Simulation summary

SiO2, (0001)-oriented film, ~13 Å thick by DFT (PBEsol) → unit-cell edge length a 4.950 Å, unit-cell edge length b 8.573 Å, average distance from each atom to its closest neighbor 1.600 Å, separation of the outermost nuclei along the surface normal 11.81 Å
Ga2SeS (space group P-6m2) by PBEsol+D3(BJ) → K0 40 GPa
W3GeSi5 (space group Fmm2) by SevenNet-l3i5 (machine-learned potential) → K0 222 GPa
AuCuSn2 (11-20) surface (space group P-3m1), 6.5 Å thick film by DFT (PBE) → average distance from each atom to its closest neighbor 2.692 Å, slab thickness d between the centres of the outermost atoms 4.304 Å, minimum distance between any two atoms 2.648 Å
PdP2 (100) surface (space group C2/c), 11.8 Å thick film by DFT (r2SCAN) → E_vac − EF 5.20 eV
TaNb2N3 (space group Amm2), (010) surface, 4.4 Å film by DFT (PBEsol) → average distance from each atom to its closest neighbor 2.100 Å, slab thickness d between the centres of the outermost atoms 2.763 Å, minimum distance between any two atoms 2.051 Å
YAg2 (100) surface (space group I4/mmm), 9.1 Å thick film by PW91 → DOS within ~0.2 eV of EF 0.594 states/eV per atom
LuScAlN3 (space group Imm2) by DFT-LDA → V/N 10.8 Å3/atom
Cs12O2Br5Cl3 (space group R32) by DFT (PBE) → me* 0.38 m_e
InGaAl2N4 (space group P-42m), germanium at the indium position (Ge_In), 1-in-4 replacement by DFT (PBEsol) → unit-cell edge length a 4.538 Å, unit cell dimension c 4.528 Å, average of the 4 shortest interatomic distances from the doping site 1.897 Å, relative variation of the volume per atom -1.419 %
CdMgSn2O6 (space group R3) by DFT (PBE) → V/N 12.6 Å3/atom
LaYScAlO6 (space group I-4) by DFT (PBE) (remark: doubtful: it includes the strain energy of another functional's geometry) → LaYAl2O6–LaYSc2O6 mixing energy (I-42m endmembers as reference) -2.339 meV/atom
RhCuAl2 (space group P4/mmm) by PET-OMat-S (machine-learned potential) → K0 147 GPa
PdPt5Ge3 (010) surface (space group Amm2), 11.8 Å thick film by PET-OMat-S (machine-learned potential) → surface energy 1.16 J m⁻²
HfO2 (100) surface (space group P42/nmc), 3.6 Å thick film by DFT (r2SCAN) → EA 2.08 eV [expt.: HfO2 (phase not stated): electron affinity 2.7 eV]
LuScO3 (space group P3m1), (11-20) surface, 6.9 Å film by DFT-LDA → computed minimum direct energy gap 3.158 eV
BN (space group P-6m2), sheet, 3 layers by rev-vdW-DF2 → cleavage energy 0.38 J m⁻²
HfRhGe (space group P-62m) by SCAN (remark: doubtful: it includes the strain energy of another functional's geometry) → enthalpy of formation -1.01 eV/atom
Nb2W2S7Se (space group P3m1) by PBE+D3(BJ) → unit-cell edge length a 3.236 Å, unit cell dimension c 24.21 Å
NbVS2Se2, nanosheet by RPBE (remark: doubtful) → E_vac − EF 5.28 eV
Nb2AsP (010) surface (space group Imm2), 5.1 Å thick film by DFT (PBE) → surface energy 2.47 J m⁻²
ZrTiN2 (space group R-3m), neutral Zr-on-Ti antisite, 28-atom cell, from the pure elements by DFT (PBEsol) (remark: doubtful: it includes the strain energy of another functional's geometry) → energy of formation -0.17 eV
beta-GaSe (space group P63/mmc), nanosheet, 2 monolayers by PBEsol+D3(BJ)+SOC → ionisation energy 5.48 eV [expt.: GaSe (P-6m2): ionisation energy 5.4 eV (ultraviolet photoemission in ultrahigh vacuum)]
TiSn2SSe5 (space group Cm) by PBE+D3(BJ) → mean interlayer distance 5.851 Å
Li3AgCl3Br (100) surface (space group I4mm), 12.9 Å thick film by DFT (PBEsol) → EA 3.12 eV
tetragonal ZnF2 (110) surface, 10.2 Å thick film by PBE0@PBE → EA 4.10 eV
BiInSe2Te (space group R3m), nanosheet, 2 monolayers by PBE+D3(BJ) → computed band-gap energy 0.34 eV
Ge (space group P43212), (001) surface, 5.4 Å film, hydrogen-capped by DFT (PBE) → computed band-gap energy 1.78 eV
YLuV2O8 (100) surface (space group I-4m2), 3.6 Å thick film by DFT (PBE) → surface energy 0.60 J m⁻²
LaMn2Ge2 (space group I4/mmm) by DFT (PBE) → net magnetic moment μ 0.82 μ_B/atom [expt.: saturation moment per atom 0.6 μB (ThCr2Si2 type, powder, 4.2 K, at 20 kOe, Faraday method)]
clinocervantite (SbO2), germanium at the antimony position (Ge_Sb) (4-fold site), 1-in-12 replacement by PBE0 → computed energy of the lowest unoccupied state relative to the highest occupied state 2.721 eV, M_tot per cell 1 μB, maximum local spin moment 0.141 μB
CdZnTe2 (space group I-42d) by HSE06@PBE → computed minimum direct energy gap 1.763 eV